Computed values

ordered Mg₀.₂₅Zn₀.₇₅ZrRh (I4mm), uniaxially strained by -0.8% along [001] / PBEsol / lowest optical phonon at the zone centre (negative if imaginary) 56.86 cm⁻¹
Lu₂O₃ (P3̄m1), at p = 8 GPa / TM / volume 12.2 Å³/atom; vs experimental value: Lu2O3 (I213) at ambient pressure: volume 14.02 Å³/atom (diffraction)
ordered Hf₀.₅Zr₀.₅GeSb (Imma) / HSE06 / volume 20.7 Å³/atom
ordered NdNiGe₀.₅Si₀.₅ (P6̄m2) / mBEEF (remark: doubtful: it includes the strain energy of another functional's geometry) / formation energy -0.53 eV/atom
Pb₂SnBr₆ (R3̄m) / rVV10 / elastic constant C13 14.19 GPa / elastic constant C33 21.78 GPa / elastic constant C44 8.80 GPa / Poisson's ratio (Hill average) 0.321
luzonite Cu₃AsS₄ / PBEsol (remark: without LO-TO splitting) / highest zone-center phonon frequency 329 cm-1
Rb2AgCuTe2 (P-6m2), on the lattice of K2AgCuTe2 / r²SCAN / mean distance to the nearest neighbour 2.991 Å / mean distance from the Rb site to its 12 nearest neighbours 3.631 Å
CaZrGeO₅ (C2/c) / DD-RSH-CAM / theoretical smallest direct gap 7.452 eV
CuAlTe₂ (I4̄2d) / PBEsol / theoretical band gap 1.15 eV; vs experimental value: band gap 2.06 eV (chalcopyrite, 300 K)
ScNb₂B₆ (P6/mmm) / r²SCAN / density of states within about 0.2 eV of the Fermi level 0.205 states/eV per atom / shear modulus (Hill average) 233.3 GPa / Young's modulus (Hill average) 541.0 GPa / elastic constant C11 605.4 GPa / elastic constant C12 82.79 GPa / elastic constant C13 145.9 GPa
Ba2LaS3 (P-3m1), on the lattice of Ca2LaS3 / PBEsol / lowest optical phonon at the zone centre (negative if imaginary) 111.7 cm⁻¹
CuAlO₂ (R3̄m) / HSE06 / median energy of the optical transitions 10.78 eV
CeSnO₄ (P4/mmm), -4.5% (001) biaxial strain / HSE06 / lowest optical phonon at the zone centre (negative if imaginary) -322.2 cm⁻¹
HfCoP (P6̄2m) / PBEsol / lowest optical phonon at the zone centre (negative if imaginary) 122.8 cm⁻¹
CsNO₃ (Pmmn), (100) biaxial strain, ε∥ = +2%, ε⊥ = 0 / HSE06 / theoretical band gap 5.22 eV
Rh₆CuNiAl₄ (I4/mmm) / r²SCAN / net magnetic moment 0.16 μB/atom
Li₂BaSbP (I4mm) / SOGGA / volume 22.3 Å³/atom
ZrTaWMo (Pm) / PET-OMat-S (machine-learned potential) / bulk modulus 180 GPa
MnGa4 (Im-3m), at 8 GPa / LDA / volume 15.4 Å³/atom
AgSnSb (F4̄3m), +2.25% axial strain along [001] at fixed cross-section / r²SCAN (remark: without LO-TO splitting) / highest zone-center phonon frequency 100 cm-1
Zn₃Y₆Al₂In (Immm) / r²SCAN / lowest optical phonon at the zone centre (negative if imaginary) 47.09 cm⁻¹
ScZrRu₂ (P4/mmm) / HSE06 / lowest optical phonon at the zone centre (negative if imaginary) 137.8 cm⁻¹
HfSn₃Zr₄N₂ (Fmmm), in the HfTi₃Zr₄N₂ lattice / r²SCAN / mean distance to the nearest neighbour 2.338 Å / mean distance from the Sn site to its 2 nearest neighbours 2.160 Å
NaAgLiRhH₆ (F4̄3m) / RPA@r2SCAN / formation energy -0.16 eV/atom